DFT results

With MACE-MPA-0 (machine-learned potential), we obtain for rocksalt AsY a V/N of 24.9 Å³/atom. When it is measured, the volume is 24.21 Å³/atom (diffraction). With HSE, we obtain for ordered Si₀.₇₅Ge₀.₂₅O₂ [C2] a theoretical electronic band gap of 6.74 eV. With GGA-PBE, we obtain for CN₃Nb₄ [Cm] a N(E) within ~0.4 eV of E_F of 0.355 states/eV per atom. Calculations on the (112̄0) surface plane of AlGaPSb [R3m] (4.1 Å thick film) with GGA-PBE yield an avg. NN distance r_NN of 2.400 Å, a vertical distance between the film's topmost and bottommost nuclei of 3.013 Å and a shortest interatomic distance of 2.310 Å. Calculations on fcc Th with TPSS yield a V/N of 31.7 Å³/atom. In experiments on Th (Fm-3m), the volume is 32.86 Å³/atom (diffraction). With DFT-LDA, we obtain for GeNiPd₃Si₃ [Pm] a N(E) within ~0.4 eV of E_F of 0.287 states/eV per atom. With revPBE, we obtain for CTa [F4̄3m] (remark: doubtful: it includes the strain energy of another functional's geometry) an enthalpy of formation of -0.15 eV atom⁻¹. When CTa (Fm-3m) is measured, the formation enthalpy is -35 kcal/mol (298 K). With GGA-PBE, we obtain for HfKLiN₂ [P4̄m2] a maximum zone-centre vibrational frequency of the computational cell of 750.8 cm^-1.